## monoclinic ordered Sn$_{0.25}$Ge$_{0.75}$S in Pm, no. 6
rev-vdW-DF2 results
formation enthalpy: -0.44 eV atom⁻¹

## orthorhombic ordered Si$_{0.5}$Ge$_{0.5}$ in Ama2, no. 40, +2% uniaxial strain parallel to [010]
DFT-PBEsol results
strain-induced change in total energy: 2.899 meV atom⁻¹
uniaxial stress σ (positive in tension): 2.193 GPa

## trigonal ScGe$_2$SbTe$_5$ in P3m1, no. 156, ε$_{biax}$ = +1% in the (0001) plane
DFT (LDA) results
calculated minimum direct band gap: 0.410 eV

## orthorhombic Ba$_2$LaNi$_3$O$_7$ in Pmmm, no. 47
r²SCAN+rVV10 results
near-Fermi-level density of states (DOS, window half-width ≈ 0.4 eV): 0.327 states/eV per atom
electron spin polarization in an energy window around E$_F$: -44.12 %
largest local magnetic moment (spin contribution): 1.367 Bohr magnetons

## h-BN in P63/mmc
GFN1-xTB (tight binding) results
Hill-averaged shear modulus G$_H$: 79.69 GPa
E$_{VRH}$: 197.6 GPa
elastic tensor component C$_{11}$: 843.6 GPa
elastic tensor component C$_{12}$: 240.0 GPa
elastic tensor component C$_{13}$: 1.30 GPa
experimental value: Young's modulus = 35 GPa (hexagonal, ceramic, hot-pressed, perpendicular to pressing direction), C11 = 811 GPa (hexagonal layered, inelastic x-ray scattering), C12 = 150 GPa (hexagonal, pyrolytic); BN (cubic (c-BN), F-43m): shear modulus = 405 GPa

## monoclinic Zr$_6$GaAl$_5$ in C2/m, no. 12
PET-OMAD-S (machine-learned potential) results
Hill-averaged shear modulus G$_H$: 50.90 GPa
E$_{VRH}$: 131.1 GPa

## CoMnV2O7 in C2
DFT-PBEsol results
⟨d⟩ from the Co site to its 6 NNs: 2.018 Å

## cubic Li$_2$CuAs in Fm$\bar{3}$m, no. 225
vdW-DF-cx results
remark: doubtful: the cell is unstable against strain in DFT
elastic tensor component C$_{11}$: 37.79 GPa
elastic tensor component C$_{12}$: 61.22 GPa
elastic tensor component C$_{44}$: 61.60 GPa

## rhombohedral RuCo$_3$Si$_4$ in R3, no. 146
DFT (LDA) results
near-Fermi-level density of states (DOS, window half-width ≈ 0.2 eV): 0.731 states/eV per atom
largest local magnetic moment (spin contribution): 0.000 Bohr magnetons

## SiGe5N8 in Cc
DFT-PBEsol results
effective mass of electrons: 0.30 m₀

## hexagonal NaCaP in P$\bar{6}$2m, no. 189
PET-OMAD-S+D3(BJ) (machine-learned potential) results
volume per atom: 21.0 A^3/atom

## BaK2S2 in P-3m1
PBE0 results
calculated energy gap: 4.48 eV

## rhombohedral Li$_3$Ni$_3$AgO$_8$ in R$\bar{3}$m, no. 166
DFT-PBE results
magnetic moment per atom: 0.19 Bohr magnetons per atom

## MgO2 in I41/amd
revTPSS results
remark: doubtful: it includes the strain energy of another functional's geometry
ΔE relative to Pa$\bar{3}$: 966.6 meV atom⁻¹

## rhombohedral Ga$_3$ScO$_6$ in R$\bar{3}$, no. 148, R$\bar{3}$-ordered, unlike-pair fraction 29%
r²SCAN+D3(BJ) results
volume per atom: 10.1 A^3/atom

## trigonal BaCa$_2$Bi$_2$ in P$\bar{3}$m1, no. 164
DFT-PBE results
effective mass of electrons: 0.48 m₀

## hexagonal TaWN$_2$ in P$\bar{6}$m2, no. 187
DFT-PBEsol results
lattice parameter a: 2.887 Å
c lattice constant: 5.743 Å
density ρ: 15.73 g/cm³
average nearest-neighbor distance ⟨d$_{NN}$⟩: 2.194 Å
d$_{min}$(N–first shell): 2.188 Å
longest center-to-vertex distance in the N coordination polyhedron: 2.212 Å

## Lu3CuS3Te2 in P-62m
DFT-PBE results
lattice parameter a: 9.380 Å
c lattice constant: 4.301 Å
density ρ: 4.762 g/cm³
average nearest-neighbor distance ⟨d$_{NN}$⟩: 2.483 Å
d$_{min}$(Te–first shell): 2.944 Å
longest center-to-vertex distance in the Te coordination polyhedron: 2.944 Å

## monoclinic TaSi$_3$C$_2$Ge$_2$ in Cm, no. 8
MACE-MPA-0 (machine-learned potential) results
volume per atom: 14.3 A^3/atom

## CrMn3O6 in R3
BLYP results
magnetic moment per atom: 0.30 Bohr magnetons per atom

## hexagonal Cs$_3$CoZn$_2$F$_9$ in P6$_3$/mmc, no. 194
DFT (r2SCAN) results
largest local magnetic moment (spin contribution): 2.780 Bohr magnetons

## monoclinic ordered Sn$_{0.875}$Ge$_{0.125}$O in Cm, no. 8
rev-vdW-DF2 results
calculated energy gap: 1.30 eV

## HfTa2W2Cr in C2/m
DFT-PBEsol results
near-Fermi-level density of states (DOS, window half-width ≈ 0.2 eV): 0.466 states/eV per atom

## alpha-LiFeO2-type LiInO$_2$, under biaxial strain of +3% in the (001) plane, other dimensions fixed
PBEsol+D3(BJ) results
effective mass of electrons: 0.29 m₀

## ZrTe$_2$, atomically thin sheet, in the TiTe$_2$ lattice
revPBE results
calculated energy gap: 0.00 eV

## MoS$_2$, atomically thin sheet, both in-plane lattice constants changed by +0.5%
r²SCAN+rVV10 results
vacuum work function: 5.96 eV

## face-centered cubic W
DFT-PBE results
volume per atom: 16.4 A^3/atom
experimental value: W (Im-3m): volume = 15.85 Å³/atom (298 K, diffraction)

## CeNiSi2 in Cmcm
DFT-PBEsol results
near-Fermi-level density of states (DOS, window half-width ≈ 0.2 eV): 1.087 states/eV per atom

## AgCu2Sn in P-6m2, +1.6% biaxial strain in the (0001) plane
rSCAN results
near-Fermi-level density of states (DOS, window half-width ≈ 0.2 eV): 0.398 states/eV per atom
average band velocity magnitude at E$_F$: 9.680 10⁵ m/s

## Co3Ni3Sn4S4 in Cm, -1.6% biaxial strain in the (001) plane
PET-OMat-S (machine-learned potential) results
strain-induced change in total energy: 4.025 meV atom⁻¹
avg. in-plane stress (+ = tension): -2.593 GPa

## orthorhombic MoIrSiGe in Pmm2, no. 25, P = 9 GPa
DFT-PBE results
near-Fermi-level density of states (DOS, window half-width ≈ 0.4 eV): 0.533 states/eV per atom

## GaSb, atomically thin sheet
PET-MAD-S 1.6 (machine-learned potential) results
min. optical phonon freq. at Γ (imag. as negative): 39.94 cm-1